| compound | space group | case | method | remark | volume per atom [Å³ per atom] | measured |
|---|---|---|---|---|---|---|
| Hg$_{3}$Sn$_{2}$Se$_{4}$Te | R3m | - | PET-OMAD-S (machine-learned potential) | - | 25 | - |
| MgAl2Te4 | I-4 | - | r2SCAN | - | 33 | - |
| KAg3ZrSe4 | P-43m | +1.6% uniaxial strain along [110] | LDA | - | 28 | - |
| HgIn4As4S | R3m | - | optB88-vdW | - | 30 | - |
| MoTi8 | I4/mmm | - | HSE06 | - | 17 | - |
| HgB$_{2}$C$_{8}$P$_{8}$ | P$\bar{3}$m1 | - | rVV10 | - | 24 | - |
| zinc selenide | P4$_{2}$/mnm | - | SevenNet-0 (machine-learned potential) | - | 25 | ZnSe (F-43m): volume 22.76 Å³/atom (diffraction) |
| NiAuIn | Imma | +2% uniaxial strain along [010] | MACE-MPA-0 (machine-learned potential) | - | 19 | - |
| lanthanum nitride | P6$_{3}$/mmc | - | PET-MAD-S 1.6 (machine-learned potential) | - | 18 | LaN (Fm-3m): volume 18.50 Å³/atom (diffraction) |
| PtSeSO$_{8}$ | Cm | - | r2SCAN+D3(BJ) | doubtful: it relaxed to a cell whose proportions differ from the given one's by over 8% | 14 | - |
| Bi$_{2}$ZrO$_{5}$ | Cmc2$_{1}$ | - | SevenNet-0 (machine-learned potential) | - | 18 | - |
| Zn$_{4}$CdS$_{3}$Se$_{2}$ | I4mm | - | vdW-DF-cx | - | 19 | - |
| V$_{4}$CN$_{3}$ | Pmm2 | - | LAK | - | 9 | - |
| Hf2ZrN | C2 | - | HSE06 | - | 18 | - |
| loellingite iron diarsenide | - | under 4 GPa pressure | TM | - | 14 | FeAs2 (Pnnm) at ambient pressure: volume 15.23 Å³/atom (diffraction) |
| Ga$_{2}$AlNP$_{2}$ | I$\bar{4}$m2 | - | PBEsol | - | 17 | - |
| α-zinc pyrovanadate | - | uniaxial strain ε = -0.5% along [001] | r2SCAN0 | - | 13 | unstrained Zn2V2O7 (C2/m): volume 12.71 Å³/atom (diffraction) |
| 3R-tantalum disulfide | - | - | HSE06+D3(BJ) | - | 18 | TaS2 (Fmm2): volume 35.06 Å³/atom (diffraction) |
| Au$_{3}$VSe$_{4}$ | P$\bar{4}$3m | - | SCAN | - | 26 | - |
| Ag$_{4}$Cu | Immm | - | HSE06 | - | 17 | - |
| Rh$_{3}$Sn | Pm$\bar{3}$m | - | HSE06 | - | 15 | - |
| Sr$_{2}$ZnTe$_{2}$F$_{2}$ | P$\bar{4}$m2 | - | PBEsol | - | 23 | - |
| Hf$_{3}$Sn$_{2}$SSe$_{9}$ | P3m1 | - | rVV10 | - | 26 | - |
| Zr$_{2}$PdZn | P4/mmm | - | LDA | - | 17 | - |
| GaAl$_{2}$N$_{3}$ | P3m1 | (0001)-plane biaxial strain: -1% | r2SCAN | - | 11 | - |
| W$_{2}$TiC$_{3}$ | Cm | - | r2SCAN+SOC | - | 10 | - |
| SiSbSe3 | R-3 | - | optB88-vdW | - | 27 | - |
| germanium dioxide | Pna2$_{1}$ | - | PBEsol | - | 16 | GeO2 (P42/mnm): volume 9.21 Å³/atom (diffraction) |
| BaHBrCl | Pm | under 4 GPa pressure | HISS+SOC | - | 24 | - |
| InGa$_{3}$P$_{2}$As$_{2}$ | P3m1 | - | LDA | - | 22 | - |
| HfO2 | Pca21 | -3% biaxial strain in the (001) plane | PET-OMAD-S (machine-learned potential) | - | 10 | unstrained HfO2 (P21/c): volume 11.53 Å³/atom (diffraction) |
| Ga$_{4}$B$_{2}$As$_{3}$Sb$_{3}$ | P3m1 | (0001)-plane biaxial strain: +1.5% | rSCAN | doubtful: the cell isn't fully relaxed | 23 | - |